Formula, Symmetry, System, Method, Result, measured
YHCl2, P63/mmc, -0.5% axial strain in the [1-100] direction, r2SCAN+D3(BJ), lattice parameter a 3.715 angstrom; c 13.00 angstrom; ρ 3.426 g/cm3; mean distance to the closest neighbouring atom 2.455 angstrom; shortest Y–X distance (X in the first shell) 2.143 angstrom; maximum distance from Y to its first-shell neighbors 2.151 angstrom, -
LaCoGe, P4/nmm, -, PBEsol, lattice parameter a 4.130 angstrom; c 6.970 angstrom; ρ 7.556 g/cm3; mean distance to the closest neighbouring atom 2.596 angstrom; shortest Co–X distance (X in the first shell) 2.398 angstrom; maximum distance from Co to its first-shell neighbors 2.398 angstrom, "a = 4.194, c = 7.028 Å (diffraction)"
tellurium (Te), P3121, -1.2% axial strain in the [0001] direction, HSE06, lattice parameter a 4.698 angstrom; c 5.732 angstrom; ρ 5.802 g/cm3; mean distance to the closest neighbouring atom 2.788 angstrom; shortest Te–X distance (X in the first shell) 2.788 angstrom; maximum distance from Te to its first-shell neighbors 2.788 angstrom, "unstrained Te (hexagonal, P3121): a = 4.457, c = 5.927 Å; unstrained Te (hexagonal-rhombohedral, metallic, P3121): density = 6.24 g/cm³"
ordered Ge0.875Si0.125, P-4m2, -, r2SCAN, lattice parameter a 3.992 angstrom; c 11.24 angstrom; ρ 4.973 g/cm3; mean distance to the closest neighbouring atom 2.436 angstrom; shortest Si–X distance (X in the first shell) 2.414 angstrom; maximum distance from Si to its first-shell neighbors 2.414 angstrom, -
BaTiAs2O8, P-3, (0001) plane strained biaxially by +4.5%, HSE06, lattice parameter a 5.373 angstrom; c 7.394 angstrom; ρ 4.159 g/cm3; mean distance to the closest neighbouring atom 1.809 angstrom; shortest O–X distance (X in the first shell) 1.657 angstrom; maximum distance from O to its first-shell neighbors 1.937 angstrom, -
C7H4BrNS, P21, -, HSE06+D3, lattice parameter a 4.023 angstrom; b 9.703 angstrom; c 9.521 angstrom; ρ 1.930 g/cm3; mean distance to the closest neighbouring atom 1.255 angstrom; interaxial angle β in the conventional cell 97.47 °, -
C4H5N3O5, P-1, (001) plane strained biaxially by +0.75%, HSE06+D3, lattice parameter a 6.242 angstrom; b 6.966 angstrom; c 8.198 angstrom; ρ 1.764 g/cm3; mean distance to the closest neighbouring atom 1.136 angstrom; shortest O–X distance (X in the first shell) 0.971 angstrom, "C4H5N3O5 (P-1): a = 6.302, b = 6.923, c = 8.233 Å (single crystal, 170 K, single-crystal X-ray diffraction, on the paper's own axes)"
Zn2SiO4, I-42d, -, HSE06, lattice parameter a 7.045 angstrom; c 6.479 angstrom; ρ 4.603 g/cm3; mean distance to the closest neighbouring atom 1.733 angstrom, "a = 7.007, c = 6.464 Å (diffraction structure refinement); Zn2SiO4 (willemite, R-3): density = 4 g/cm³"
PdAuP2, P-3m1, at 2 GPa, r2SCAN, lattice parameter a 3.750 angstrom; c 5.493 angstrom; ρ 9.069 g/cm3; mean distance to the closest neighbouring atom 2.527 angstrom; ⟨d⟩ from the P site to its 6 NNs 2.567 angstrom, -
ordered CrSb0.25P1.75, P1, P = 20 GPa, r2SCAN, lattice parameter a 4.331 angstrom; b 5.934 angstrom; c 6.295 angstrom; ρ 6.175 g/cm3; mean distance to the closest neighbouring atom 2.266 angstrom; shortest Sb–X distance (X in the first shell) 2.289 angstrom, -
ordered Cd0.25Hg0.5Zn0.25S, P3m1, -, PBEsol, lattice parameter a 4.047 angstrom; c 13.37 angstrom; ρ 6.190 g/cm3; mean distance to the closest neighbouring atom 2.455 angstrom, -
IrPd2Ge4, P-1, -1% axial strain in the [001] direction, r2SCAN, lattice parameter a 3.339 angstrom; b 6.287 angstrom; c 6.385 angstrom; ρ 9.874 g/cm3; mean distance to the closest neighbouring atom 2.500 angstrom; shortest Ge–X distance (X in the first shell) 2.490 angstrom, -
ZrTaNb, P3m1, -2.4% biaxial strain in the (0001) plane, r2SCAN, lattice parameter a 4.641 angstrom; c 3.067 angstrom; ρ 10.60 g/cm3; mean distance to the closest neighbouring atom 2.819 angstrom; shortest Nb–X distance (X in the first shell) 2.792 angstrom; maximum distance from Nb to its first-shell neighbors 3.067 angstrom, -
TaNb2Mo8, C2/m, (001) plane strained biaxially by +2%, r2SCAN, lattice parameter a 13.42 angstrom; b 4.591 angstrom; c 6.888 angstrom; ρ 10.36 g/cm3; mean distance to the closest neighbouring atom 2.690 angstrom; shortest Nb–X distance (X in the first shell) 2.724 angstrom, -
SnGe3Si6, I-4m2, -, r2SCAN, lattice parameter a 3.968 angstrom; c 28.11 angstrom; ρ 3.791 g/cm3; mean distance to the closest neighbouring atom 2.410 angstrom, -
CaBiSe2Br, C2/m, (001) plane strained biaxially by +1.5%, r2SCAN, lattice parameter a 14.15 angstrom; b 4.239 angstrom; c 10.47 angstrom; ρ 5.150 g/cm3; mean distance to the closest neighbouring atom 2.812 angstrom; shortest Se–X distance (X in the first shell) 2.712 angstrom, -